DFT results

DFT-PBEsol gives RhAsS [P2₁3] an atomic volume of 15.9 Å³ per atom.
SevenNet-l3i5 (machine-learned potential) predicts that Cr₂InB₂ [Cmmm] (+4.5% [010] uniaxial strain) has an atomic volume of 11.6 Å³ per atom.
hybrid DFT (HSE06) predicts that Ti4ZnCoN2 [Amm2] (-2.4% biaxial strain in the (010) plane) has an atomic volume of 11.4 Å³ per atom.
r²SCAN+SOC gives SnCSi [Imm2] (+2.4% isotropic strain within the (001) plane) an atomic volume of 17.6 Å³ per atom.
DFT (r2SCAN) gives anatase hafnium oxide [I4₁/amd] (at 3 GPa) an atomic volume of 13.6 Å³ per atom. Measurements on HfO2 (P21/c) at ambient pressure find a volume of 11.53 Å³/atom (diffraction).
MACE-MPA-0 (machine-learned potential) predicts that HfTi₂Pt₉ [P-3m1] has an atomic volume of 15.7 Å³ per atom.
hybrid DFT (HSE06) gives Cu₈Ga [I4/mmm] an atomic volume of 12.3 Å³ per atom.
PET-OMAD-S (machine-learned potential) predicts that NaAgS [P4/nmm] has an atomic volume of 19.2 Å³ per atom.